We ran AM05 on rock-salt lead monosulfide (remark: without LO-TO splitting) and found that its highest optical phonon frequency at Γ is 83 cm-1. Measurements on it find a highest zone-centre phonon of 65 cm⁻¹ (at 300 K).
We ran SevenNet-0 (machine-learned potential) on MnCu3 (Cmmm) (remark: not the ground state; without LO-TO splitting) and found that its highest optical phonon frequency at Γ is 260 cm-1.
We ran PET-OMat-S (machine-learned potential) on 4H-carborundum (P63mc) (remark: without LO-TO splitting) and found that its highest optical phonon frequency at Γ is 902 cm-1. In the lab, SiC (3-layer polytype, F-43m) shows a highest zone-centre phonon of 795 cm⁻¹ (Raman).
When SrNbO3 (Pm-3m) (with the lattice vectors of SrTiO3) is calculated with SevenNet-0 (machine-learned potential) (remark: without LO-TO splitting), the highest optical phonon frequency at Γ is 745 cm-1.
We ran PET-OMat-S (machine-learned potential) on Ti2SiGe (P2/m) (-3.6% uniaxial strain along [100]) (remark: without LO-TO splitting) and found that its highest optical phonon frequency at Γ is 354 cm-1.
We ran PET-OMAD-S+D3(BJ) (machine-learned potential) on ordered InSe0.5S0.5 (P3m1) (under 1.5 GPa) (remark: without LO-TO splitting) and found that its highest optical phonon frequency at Γ is 298 cm-1.
When InBAl2N4 (P-42m) is calculated with DFT (PBEsol) (remark: without LO-TO splitting), the highest optical phonon frequency at Γ is 731 cm-1.
We ran DFT (PBE) on RbTe2O6 (Fd-3m) (with the lattice vectors of CsTe2O6) (remark: without LO-TO splitting) and found that its highest optical phonon frequency at Γ is 524 cm-1.
When BiCu2InO4 (P2/m) is calculated with MACE-MPA-0 (machine-learned potential) (remark: without LO-TO splitting), the highest optical phonon frequency at Γ is 577 cm-1.
We ran vdW-DF-C09 on CsCl-type LiAg (Pm-3m) (remark: without LO-TO splitting) and found that its highest optical phonon frequency at Γ is 349 cm-1.
When AsTaF8 (Cmmm) is calculated with PET-MAD-S 1.6+D3(BJ) (machine-learned potential) (remark: without LO-TO splitting), the highest optical phonon frequency at Γ is 693 cm-1.
When magnesium germanium nitride (R3m) is calculated with DFT-LDA (remark: doubtful; without LO-TO splitting), the highest optical phonon frequency at Γ is 838 cm-1.
When RuPt (R-3m) ((0001) biaxial strain, ε_∥ = +1%, ε_⊥ = 0) is calculated with r2SCAN meta-GGA (remark: without LO-TO splitting), the highest optical phonon frequency at Γ is 202 cm-1.
We ran PBEsol+D3 on wurtzite gallium monoarsenide (P63mc) (+1% biaxial strain parallel to (10-10)) (remark: without LO-TO splitting) and found that its highest optical phonon frequency at Γ is 268 cm-1. Measurements on GaAs (P63mc) find a highest zone-centre phonon of 267 cm⁻¹ (nanostructure, Raman scattering at room temperature).
When ordered Sn0.25Si0.75 (R3m) (-1.5% [0001] uniaxial strain) is calculated with RPBE (remark: without LO-TO splitting), the highest optical phonon frequency at Γ is 468 cm-1.
When LaSi (Cmcm) (on the lattice of YbSi) is calculated with r2SCAN meta-GGA (remark: without LO-TO splitting), the highest optical phonon frequency at Γ is 402 cm-1.